DFT results

Within r2SCAN meta-GGA, Ce2Co3FeP4 [C222, No. 21] (remark: doubtful) is found to have a V/N of 14.5 A^3/atom.
Within PET-OMat-S (machine-learned potential), Cd5S3Se2TeZn [Cm, No. 8] is found to have a V/N of 27.8 A^3/atom.
CrB-type vanadium monoboride was studied in GGA-PBEsol, where its V/N equals 8.9 A^3/atom. Measurements on VB (Cmcm) find a volume of 9.16 Å³/atom (295 K, diffraction).
Within SevenNet-0 (machine-learned potential), SiTi2Zn [P4/mmm, No. 123] is found to have a V/N of 14.7 A^3/atom.
tungsten oxytetrafluoride (WOF4) [I4, No. 79] was studied in rVV10, where its V/N equals 13.8 A^3/atom. In the lab, WOF4 (C2/m) shows a volume of 14.86 Å³/atom (diffraction).
Within vdW-DF-cx, SnTi3 [Pm-3m, No. 221] (under uniaxial strain of -0.5% in the [111] direction) is found to have a V/N of 17.4 A^3/atom.
L12 NbRu3 ((111) biaxial strain, ε = -1.6%) was studied in GGA-PBEsol, where its V/N equals 14.0 A^3/atom.
BaBiO6SbSr [Cm, No. 8] was studied in MACE-MPA-0 (machine-learned potential), where its V/N equals 15.8 A^3/atom.
Within r2SCAN meta-GGA, Na2SrPbBr6 [R3] is found to have a V/N of 33.6 A^3/atom.
Al2GaLaN4 [Pmm2, No. 25] was studied in GGA-PBEsol, where its V/N equals 12.8 A^3/atom.
ordered Al0.5In0.5F2 [C2/c, No. 15] was studied in r2SCAN meta-GGA, where its V/N equals 13.4 A^3/atom.
Within GGA-PBEsol, In3N7Sc4 [R3m, No. 160] is found to have a V/N of 11.7 A^3/atom.
IrPt3Si2 [P-4m2, No. 115] was studied in OFR2, where its V/N equals 15.1 A^3/atom.
bismuth oxyselenide (Bi2O2Se) [I4/mmm, No. 139] was studied in optB88-vdW, where its V/N equals 19.6 A^3/atom. Experimentally, Bi2O2Se (I4/mmm) has a volume of 18.49 Å³/atom (diffraction).
Au5Ge [P-1, No. 2] was studied in HSE12, where its V/N equals 17.7 A^3/atom.
Al2InNP2 [P3m1, No. 156] was studied in r2SCAN meta-GGA, where its V/N equals 18.6 A^3/atom.
GeIBr2 [C2/m] (at 2 GPa) was studied in optB88-vdW, where its V/N equals 33.3 A^3/atom.
Within PET-OMat-S+D3(BJ) (machine-learned potential), fluorite-type barium bromide is found to have a V/N of 38.0 A^3/atom. When BaBr2 (Pnma) is measured, the volume is 33.90 Å³/atom (diffraction).
Within DFT-LDA, Ga2GeS [R-3m, No. 166] is found to have a V/N of 17.6 A^3/atom.
F6NiZr [Fm-3m, No. 225] ((001) biaxial strain, ε = -0.75%) was studied in PBE0-1/3, where its V/N equals 15.8 A^3/atom.
Within r2SCAN+SOC, ordered ZnSn0.5Si0.5As2 [I-42m, No. 121] is found to have a V/N of 23.2 A^3/atom.
Nb3Au2 [I4/mmm] (+3% uniaxial strain along [100]) was studied in HSE06 hybrid DFT, where its V/N equals 17.7 A^3/atom. Experiment gives unstrained Nb3Au2 (I4/mmm) a volume of 17.34 Å³/atom (diffraction).
ordered Cs1.5K0.5AuAs0.5P0.5 [Pm, No. 6] ((001) biaxial strain, ε = -2%) was studied in r2SCAN meta-GGA, where its V/N equals 34.1 A^3/atom.
In2SSe2 [Cm, No. 8] was studied in HSE12s, where its V/N equals 29.3 A^3/atom.
Within DFT-LDA, Ni2W [P6/mmm, No. 191] is found to have a V/N of 11.7 A^3/atom.
ordered Hf0.5Ti0.5SSe [P-3m1, No. 164] was studied in rVV10 (remark: doubtful: it relaxed to a cell whose proportions differ from the given one's by over 8%), where its V/N equals 22.5 A^3/atom.
tantala (Ta2O5) [Pmmn, No. 59] (under uniaxial strain of +2% in the [001] direction) was studied in PET-MAD-S 1.6 (machine-learned potential), where its V/N equals 14.0 A^3/atom. When unstrained Ta2O5 (Pmmm) is measured, the volume is 12.73 Å³/atom (diffraction).
Within GGA-PBEsol, PbS4Sr2 [P21/m, No. 11] is found to have a V/N of 26.8 A^3/atom.
Al2NP [R3m, No. 160] ((0001) biaxial strain, ε = -1.2%) was studied in rev-vdW-DF2, where its V/N equals 15.0 A^3/atom.
Ti3WRu4 [Pmmm] was studied in PET-MAD-S 1.6 (machine-learned potential), where its V/N equals 14.7 A^3/atom.
SiTi3Zn2 [P4/mmm, No. 123] was studied in LAK, where its V/N equals 15.5 A^3/atom.
Within PET-OMAD-S (machine-learned potential), pyrite-type Ir3Te8 [R-3, No. 148] is found to have a V/N of 24.1 A^3/atom.